First-principles data

PtTi2Zn in No. 99, (110)-oriented surface, d_slab = 9.1 Å | LDA | near-Fermi-level density of states (DOS, window half-width ≈ 0.2 eV) 0.851 states/eV per atom
Cu2TlSe2 in I4/mmm, (101) surface, 11.0 Å film | GGA-PBE | near-Fermi-level density of states (DOS, window half-width ≈ 0.2 eV) 0.442 states/eV per atom
rock-salt InP in Fm-3m, (001) surface, 10.9 Å film | GGA-PBEsol (remark: doubtful) | near-Fermi-level density of states (DOS, window half-width ≈ 0.2 eV) 0.466 states/eV per atom
ordered Hf0.5Ti0.5Si2 in No. 38, (010)-oriented surface, d_slab = 7.2 Å | GGA-PBE | near-Fermi-level density of states (DOS, window half-width ≈ 0.2 eV) 0.712 states/eV per atom
PtBi2 in P31m | r2SCAN+SOC | near-Fermi-level density of states (DOS, window half-width ≈ 0.2 eV) 0.304 states/eV per atom
NbSi6V2 in No. 21, (001)-oriented surface, d_slab = 19.2 Å | GGA-PBEsol | near-Fermi-level density of states (DOS, window half-width ≈ 0.2 eV) 0.598 states/eV per atom
HfN3Zr2 in No. 139 | LDA | near-Fermi-level density of states (DOS, window half-width ≈ 0.2 eV) 0.314 states/eV per atom
Ru2FePb in Fm-3m, (110) surface, 11.0 Å film | LDA (VWN) | near-Fermi-level density of states (DOS, window half-width ≈ 0.2 eV) 1.117 states/eV per atom | spin polarization near the Fermi level 24.55 % | largest atomic spin magnetic moment 3.103 μB
anti-CdI2-type tantalum hemicarbide, (11-20)-oriented surface, d_slab = 4.6 Å | GGA-PBEsol | near-Fermi-level density of states (DOS, window half-width ≈ 0.2 eV) 0.763 states/eV per atom
HfNiSi2 in No. 31, (100)-oriented surface, d_slab = 3.9 Å | GGA-PBE | near-Fermi-level density of states (DOS, window half-width ≈ 0.2 eV) 0.432 states/eV per atom
Co, (001) film, about 10 Å thick | GGA-PBEsol | near-Fermi-level density of states (DOS, window half-width ≈ 0.2 eV) 1.131 states/eV per atom | spin polarization near the Fermi level -74.42 % | largest atomic spin magnetic moment 1.879 μB
zinc-blende NbN in F-43m | LDA | near-Fermi-level density of states (DOS, window half-width ≈ 0.2 eV) 0.685 states/eV per atom | average electron speed at the Fermi level 3.791 10⁵ m/s
HfWO4 in P4/mmm, (101) surface, 5.7 Å film | GGA-PBEsol | near-Fermi-level density of states (DOS, window half-width ≈ 0.2 eV) 0.682 states/eV per atom
diniobium carbide in No. 164 | revPBE | near-Fermi-level density of states (DOS, window half-width ≈ 0.2 eV) 0.455 states/eV per atom | average electron speed at the Fermi level 3.006 10⁵ m/s
molybdenum diboride in No. 194, (10-10)-oriented surface, d_slab = 5.0 Å | GGA-PBEsol | near-Fermi-level density of states (DOS, window half-width ≈ 0.2 eV) 0.468 states/eV per atom
GaAlPSb in R3m | r²SCAN (remark: doubtful) | near-Fermi-level density of states (DOS, window half-width ≈ 0.2 eV) 0.013 states/eV per atom
Ta2Mo2AsP3 in Cm, (010) surface, 8.3 Å film | GGA-PBEsol | near-Fermi-level density of states (DOS, window half-width ≈ 0.2 eV) 0.599 states/eV per atom
GaIn2S3Se in No. 156, 2D sheet, 1-layer | r2SCAN+D3(BJ) | near-Fermi-level density of states (DOS, window half-width ≈ 0.2 eV) 0.423 states/eV per atom
FeZr2 in No. 140, (101)-oriented surface, d_slab = 8.3 Å | LDA | near-Fermi-level density of states (DOS, window half-width ≈ 0.2 eV) 1.282 states/eV per atom
AuLi2NiO4 in No. 119, (100)-oriented surface, d_slab = 10.8 Å | GGA-PBE | near-Fermi-level density of states (DOS, window half-width ≈ 0.2 eV) 0.344 states/eV per atom
HfZrCN in R3m, (11-20) surface, 4.9 Å film | rev-vdW-DF2 | near-Fermi-level density of states (DOS, window half-width ≈ 0.2 eV) 0.416 states/eV per atom
rutile chromium dioxide | GGA-PBE | near-Fermi-level density of states (DOS, window half-width ≈ 0.2 eV) 0.242 states/eV per atom | spin polarization near the Fermi level 100 % | largest atomic spin magnetic moment 2.105 μB
α-tungsten disilicide, (001)-oriented surface, d_slab = 11.8 Å | GGA-PBE | near-Fermi-level density of states (DOS, window half-width ≈ 0.2 eV) 0.534 states/eV per atom
Cu2La in No. 191, (11-20)-oriented surface, d_slab = 10.7 Å | PBE+D4 | near-Fermi-level density of states (DOS, window half-width ≈ 0.2 eV) 0.801 states/eV per atom
Ir3Ni2 in No. 12, (100)-oriented surface, d_slab = 11.3 Å | LDA | near-Fermi-level density of states (DOS, window half-width ≈ 0.2 eV) 1.460 states/eV per atom
ordered Ta0.5Nb0.5C in No. 166, (010)-oriented surface, d_slab = 9.4 Å | r²SCAN | near-Fermi-level density of states (DOS, window half-width ≈ 0.2 eV) 0.335 states/eV per atom
GeMoSi5W2 in No. 8, (010)-oriented surface, d_slab = 6.8 Å | GGA-PBEsol | near-Fermi-level density of states (DOS, window half-width ≈ 0.2 eV) 0.700 states/eV per atom
CoFeNi in No. 107 | GGA-PBE | near-Fermi-level density of states (DOS, window half-width ≈ 0.2 eV) 1.087 states/eV per atom | average electron speed at the Fermi level 2.658 10⁵ m/s | spin polarization near the Fermi level -71.36 % | largest atomic spin magnetic moment 2.689 μB | Hill shear modulus 60.88 GPa | isotropic Young's modulus in the Voigt–Reuss–Hill (VRH) scheme 164.5 GPa [measured: CoFeNi (alloy, Fm-3m): Young's modulus 174 GPa (isotropic average from single-crystal sound velocities); CoFeNi (fcc, Fm-3m): shear modulus 62.1 GPa]
CoFePd in No. 107, (100)-oriented surface, d_slab = 7.2 Å | GGA-PBEsol | near-Fermi-level density of states (DOS, window half-width ≈ 0.2 eV) 0.905 states/eV per atom | spin polarization near the Fermi level -66.44 % | largest atomic spin magnetic moment 3.069 μB
tetrataenite (FeNi) | r²SCAN | near-Fermi-level density of states (DOS, window half-width ≈ 0.2 eV) 0.601 states/eV per atom | average electron speed at the Fermi level 5.244 10⁵ m/s | spin polarization near the Fermi level -55.00 % | largest atomic spin magnetic moment 2.948 μB [measured: Fe0.5Ni0.5 (alloy, Fm-3m): ordered moment 2.54 μB (single crystal, for Fe, 300 K, disordered, neutron scattering)]
ordered NiGe0.5Si0.5 in No. 26, (010)-oriented surface, d_slab = 5.6 Å | GGA-PBEsol | near-Fermi-level density of states (DOS, window half-width ≈ 0.2 eV) 0.642 states/eV per atom
cadmium in No. 139 | r²SCAN | near-Fermi-level density of states (DOS, window half-width ≈ 0.2 eV) 0.297 states/eV per atom | average electron speed at the Fermi level 14.62 10⁵ m/s